{"compound": "Fe2P", "space_group": "P-62m", "method": "r2SCAN", "atomisation energy per atom [eV per atom]": 4.55}
{"compound": "zinc-blende ZnSe", "space_group": "F-43m", "method": "r2SCANh", "static relative permittivity": 9.1, "experimental value": "static permittivity = 9.2 (zincblende)"}
{"compound": "zircon (ZrSiO4)", "method": "PBE0", "static relative permittivity": 12.0, "experimental value": "static permittivity = 12 (zircon, 293 K)"}
{"compound": "O'3-NaNiO2", "space_group": "C2/m", "method": "HSE06", "cell parameter a [Å]": 5.344, "lattice parameter b [Å]": 2.805, "unit cell dimension c [Å]": 5.593, "unit-cell angle β [°]": 110.97, "experimental value": "a = 5.319, b = 2.845, c = 5.583 Å (Rietveld refinement of powder X-ray and neutron diffraction, on the paper's own axes)"}
{"compound": "garnet-type Al2Co3O12Si3", "method": "r2SCANh", "local spin moment on Co [μB]": 2.68}
{"compound": "GaY", "space_group": "Cmcm", "method": "BLYP", "cell parameter a [Å]": 4.416, "lattice parameter b [Å]": 10.997, "unit cell dimension c [Å]": 4.124, "experimental value": "a = 4.302, b = 10.86, c = 4.073 Å (diffraction, on the paper's own axes)"}
{"compound": "MgO (magnesium oxide)", "space_group": "Fm-3m", "method": "HSEsol", "calculated direct band gap [eV]": 6.69, "experimental value": "band gap = 7.5 eV (rocksalt, direct)"}
{"compound": "scheelite-type lithium lutetium fluoride", "method": "revPBE+D3", "modulus of elasticity in shear (isotropic) [GPa]": 33.6, "isotropic modulus of elasticity E [GPa]": 88.6, "Poisson's ratio (polycrystalline average)": 0.320, "c11 [GPa]": 126, "c12 [GPa]": 51.5, "c13 [GPa]": 57.9}
{"compound": "A15 V3Si", "space_group": "Pm-3n", "method": "rev-vdW-DF2", "cell parameter a [Å]": 4.677, "experimental value": "a = 4.728 Å (A15)"}
{"compound": "hexagonal lanthanum bromide", "method": "r2SCAN", "cell parameter a [Å]": 8.075, "unit cell dimension c [Å]": 4.511, "experimental value": "a = 7.971, c = 4.522 Å"}
{"compound": "Ca4LaO(BO3)3 (lanthanum calcium oxyborate)", "space_group": "Cm", "method": "vdW-DF2", "compression modulus [GPa]": 92}
{"compound": "Cr3Ir", "space_group": "Pm-3n", "method": "rev-vdW-DF2", "mean atomic volume [Å^3/atom]": 12.4, "experimental value": "volume = 12.71 Å³/atom (diffraction)"}